formula & space group & system & measured & functional & remark & result \\
\hline
Ag$_{3}$AsS$_{4}$ & No. 31 & point defect Bi$_{\mathrm{As}}$, substituted fraction x = 1/4 & - & HISS & doubtful & theoretical widest gap near the Fermi level 1.607 eV \\
MgZn$_{5}$Se$_{2}$Te$_{4}$ & No. 156 & - & - & HSE & - & theoretical widest gap near the Fermi level 1.700 eV; theoretical gap between filled and empty levels 1.700 eV \\
AuInTe2 & - & neutral Te-on-In antisite in a sheet, 32-atom cell & - & vdW-DF-C09 & doubtful & theoretical widest gap near the Fermi level 0.632 eV \\
CdZn$_{6}$Te$_{7}$ & No. 160 & point defect Va$_{\mathrm{Te}}^{×}$ (site 4 of 7), 42-atom simulation cell & - & HSE & - & theoretical widest gap near the Fermi level 1.874 eV; theoretical gap between filled and empty levels 1.874 eV \\
NbCoSi & F-43m & Ni substituting for Co, 1 in 16 & - & GGA-PBEsol & - & theoretical widest gap near the Fermi level 0.818 eV; theoretical gap between filled and empty levels 0.000 eV \\
BN & No. 187 & - & optical gap 6.04 eV (deep-UV cryogenic micro-photoluminescence of the exciton) & rVV10 & - & theoretical widest gap near the Fermi level 4.292 eV; theoretical gap between filled and empty levels 4.292 eV \\
NaLa$_{2}$FeO$_{6}$ & No. 148 & point defect Sr$_{\mathrm{La}}$, substituted fraction x = 1/6 & - & DD-r²SCANH & - & theoretical widest gap near the Fermi level 2.181 eV; theoretical gap between filled and empty levels 0.333 eV; net spin moment of the cell 10 μB; largest spin moment on one atom 2.726 μB \\
CaB$_{2}$GeO$_{6}$ & No. 148 & - & - & HSE & - & theoretical widest gap near the Fermi level 6.716 eV; theoretical gap between filled and empty levels 6.716 eV \\